Computed values

PBE+D3(BJ) predicts that CuO [P6_3/mmc, hexagonal] (under 0.5 GPa) (remark: doubtful) has an electronic density of states near the Fermi level (within about 0.4 eV) of 0.941 states/eV per atom.

PET-OMat-S+D3(BJ) (machine-learned potential) predicts that SrZrO3 [Pnma] (+1.5% uniaxial strain along [010]) has a volume per atom of 14 Å3/atom. Measurements on unstrained SrZrO3 (Pnma) find a volume of 13.79 Å³/atom (diffraction).

DFT-PBEsol gives TaSiC2 [P63mc] a volume per atom of 12 Å3/atom.

DFT-r2SCAN gives Sr2SnTiO6 [P4/mmm] (on the lattice of Sr2SnZrO6) a computed min. direct gap of 2.559 eV.

PBE+U predicts that Li5Cr4CoO10 [R-3m] has a lattice parameter along the a axis of 2.942 Å and a cell length c of 72.10 Å.

DFT-PBEsol predicts that MgCd3Zn3Se7 [R3m, rhombohedral] (biaxial ε_∥ = +1.5%, (0001) plane) has an average electron effective mass of 0.08 m_0.

DFT-PBEsol gives BaSrHf2O6 [P4/mmm] (+1% biaxial strain in the (100) plane) a cell length c of 8.332 Å, a theoretical density of 7.897 g/cc, a mean nearest-neighbour distance of 2.235 Å, a minimum first-shell distance around Hf of 2.054 Å, a maximum distance from Hf to its first-shell neighbors of 2.112 Å and a strain component in the direction normal to (100) of -0.439 %.

DFT-PBEsol predicts that a sheet of CrI3 (+0.75% biaxial strain in its plane) has a magnetic moment of 0.8 μB per atom.

DFT-PBEsol predicts that ordered Al0.25Ga0.75P [P-43m, cubic] (biaxial ε_∥ = -1.2%, (001) plane) has a theoretical density of 3.752 g/cc, a mean nearest-neighbour distance of 2.347 Å, a minimum first-shell distance around P of 2.346 Å, a maximum distance from P to its first-shell neighbors of 2.351 Å and a strain component in the direction normal to (001) of 1.099 %.

DFT-PBEsol predicts that W2F5 [C2/c, monoclinic] (using the Cr2F5 cell parameters) (remark: doubtful: a missing or small moment may come from starting with too little spin, or none) has a computed bandgap of 0.0 eV.

GLLB-SC gives PbSi5N8 [Pm, monoclinic] (remark: doubtful) a hole effective mass (harmonic mean over directions) of 2.204 m_0.

DFT-PBEsol predicts that IrNi2Si6 [I4/mmm] (at 4.5 GPa) has a lattice parameter along the a axis of 3.846 Å, a cell length c of 16.31 Å, a theoretical density of 6.583 g/cc, a mean nearest-neighbour distance of 2.335 Å and a mean distance between the iridium site and the 8 closest atoms of 2.419 Å.

PBE+D3(BJ) gives HfSSe [P3m1, trigonal] a computed bandgap of 0.2 eV.

DFT-PBE gives B1 TaC (remark: without LO-TO splitting) a highest optical phonon frequency at Γ of 539 1/cm.

DFT-PBE gives ordered SnS0.5Se0.5 [P4/mmm, tetragonal] (uniaxial [100] strain of -1.6%) a min. optical phonon freq. at Γ (imag. as negative) of -95.39 1/cm.

DFT-HSE06 predicts that Cs2AgCrCl6 [P-3m1, trigonal] (uniaxial [11-20] strain of +1%) has a magnetic moment of 0.3 μB per atom.